DFT results

- magnesite (MgCO$_{3}$) (R$\bar{3}$c, no. 167): MACE-MPA-0 (machine-learned potential) cell volume per atom 9.7 A^3/atom [experimental value: volume 9.32 Å³/atom (diffraction)]
- ordered Sn$_{0.5}$Ge$_{0.5}$ (F$\bar{4}$3m, no. 216): LDA cell volume per atom 27.6 A^3/atom